DFT results

PBEsol+D3 run on AgCuO2 (P2_1/c), (001) surface, thickness t = 7.2 Å finished: work function Φ = 5.62 eV
DFT-HSE06 run on Ti4InSiC2 (P-6m2), boron-on-carbon substitution, site fraction 1/8 (remark: doubtful: it includes the strain energy of another functional's geometry) finished: substitutional energy = 1.17 eV
DFT-r2SCAN run on HfZr2TiMo2O12 (P1) (remark: doubtful: it includes the strain energy of another functional's geometry) finished: enthalpy of mixing ΔH_mix from the Cm end members ZrTiMoO6 and HfZrMoO6 = -1.490 meV atom⁻¹
DFT-r2SCAN run on NiCu5 (Amm2), (010) surface, thickness t = 5.0 Å finished: mean nearest-neighbour (NN) spacing = 2.401 Å, film thickness t from the outermost nuclear positions = 3.696 Å, shortest interatomic contact = 2.324 Å
rVV10 run on WMoS2Te2 (R3m), nitrogen-on-sulfur substitution (next to 3 Mo), site fraction 1/8 (remark: doubtful) finished: substitutional energy = 1.74 eV
PBEsol+DMFT run on ErNiC2 (Amm2), lutetium-on-erbium substitution, 25% Lu-doped finished: largest persistent d-electron local moment in the paramagnet = 0.032 μB, largest unscreened (instantaneous) d-shell local moment = 1.060 μB
r2SCAN+SOC run on NbW (P4/nmm), (001) surface, thickness t = 6.5 Å finished: work function Φ = 3.88 eV
optB86b-vdW run on Cd3HgSe2Te2 (Amm2), antimony-on-tellurium substitution, site fraction 1/8 (remark: doubtful: it includes the strain energy of another functional's geometry) finished: substitutional energy = 1.34 eV
DFT-PBEsol run on Hf2Zr2C2SO (P2/m) finished: formation enthalpy = -1.63 eV atom⁻¹
DFT-PBEsol run on SrLaNi10 (Pmmm) finished: lattice parameter a = 3.899 Å, unit-cell edge length b = 4.944 Å, lattice constant c = 8.557 Å
r2SCAN+D4 run on FrCuO2 (Cmcm), (100) surface, 11.0 Å film finished: electron affinity = 2.51 eV
SevenNet-0+D3(BJ) (machine-learned potential) run on RbIO3 (Pmn2_1), fluorine-on-oxygen substitution (2-fold site), site fraction 1/24 finished: substitutional energy = -1.35 eV
r2SCAN+SOC run on TaNbGe4 (C2/m), neutral tantalum on the niobium site, 48-atom supercell finished: density of states within about 0.4 eV of the Fermi energy = 0.278 states/eV per atom
DFT-r2SCAN run on Cd6TeS4Se (Cm) finished: me* = 0.13 m0
DFT-r2SCAN run on BaSrMgAs2 (Cmc2_1), (100) surface, thickness t = 9.0 Å finished: electron affinity = 2.59 eV
DFT-HSE06 run on MgScAu2 (P63/mmc), (10-10) surface, 11.8 Å film finished: computed bandgap energy = 0.00 eV
rev-vdW-DF2 run on GaS (Cmcm) finished: cell volume per atom = 21.8 Å^3/atom [expt.: GaS (P63/mmc): volume 21.57 Å³/atom (diffraction)]
DFT-PBEsol run on hcp Fe (P63/mmc), Cr substituting for Fe, 1 in 36 (remark: doubtful: the cells may be in different spin or electronic states, so their differences needn't come from the stated change) finished: M_tot per cell = 0.137 μB
PBEsol+D3(BJ) run on Br4I3Cl (Imm2) (remark: doubtful: it includes the strain energy of another functional's geometry) finished: enthalpy of mixing ΔH_mix from the Cmcm end members BrCl and BrI = -6.399 meV atom⁻¹
DFT-PBEsol run on BaSrGe2 (Pmc2_1), (010) surface, thickness t = 18.8 Å finished: surface energy = 0.73 J m-2
MACE-MPA-0 (machine-learned potential) run on Y6In2C (Fm-3m) (remark: without LO-TO splitting) finished: highest optical phonon frequency at Γ = 394 cm-1
r2SCAN+SOC run on HfZrTiTe6 (P3m1), yttrium-on-hafnium substitution, site fraction 1/4 finished: density of states within about 0.4 eV of the Fermi energy = 0.322 states/eV per atom
DFT-r2SCAN run on Ba3Au4 (Immm) finished: computed bandgap energy = 0.00 eV
DFT-PBEsol run on CoNiGeSi (Pmm2), (110) surface, thickness t = 4.4 Å (remark: doubtful: the cells may differ in a second way, such as a distortion that only some of them made, so their differences needn't come from the stated change) finished: magnetic moment = 0.00 μB/atom
TM run on NbIr (Pmma), hafnium-on-niobium substitution (site 1 of 2), site fraction 1/12 finished: density of states within about 0.4 eV of the Fermi energy = 0.874 states/eV per atom
DFT-r2SCAN run on NbPd6Zn (P4/mmm), neutral vacant palladium site (next to 2 Nb, 8 Pd and 2 Zn), 32-atom supercell finished: mean radial shift ⟨Δr⟩ of the defect's first neighbours (negative if inward) = -0.049 Å, displacement d_max of the most displaced host atom = 0.102 Å
DFT-PBEsol run on Zr5TiZn6 (Cmmm), (010) surface, thickness t = 20.7 Å finished: density of states within about 0.2 eV of the Fermi energy = 0.612 states/eV per atom
DFT-PBEsol run on SrCo5P2 (Immm) finished: incompressibility = 162 GPa
DFT-HSE06 run on BeLa3CrS7 (P6_3), neutral oxygen interstitial, 24-atom supercell (remark: not the ground state) finished: displacement d_max of the most displaced host atom = 0.935 Å
DFT-r2SCAN run on SnHfS3 (Pnma) finished: density ρ = 5.318 g cm⁻³, mean nearest-neighbour (NN) spacing = 2.545 Å, lattice parameter a = 9.381 Å, unit-cell edge length b = 3.701 Å, lattice constant c = 14.15 Å, mean nearest-neighbour (NN) distance of hafnium for a coordination number of 6 = 2.548 Å [expt.: density 5.578 g/cm³ (orthorhombic, calculated from X-ray cell), a = 9.139, b = 3.694, c = 13.875 Å (diffraction, on the paper's own axes)]
MS0 run on NbPtGe (P-6m2), neutral platinum on the germanium site, 36-atom cell, μi = μi(pure element) (remark: doubtful: it includes the strain energy of another functional's geometry) finished: defect formation energy = -1.12 eV
BLYP run on Ba2SeH2 (P-3m1), (10-11) surface, thickness t = 6.9 Å finished: surface energy = 0.64 J m-2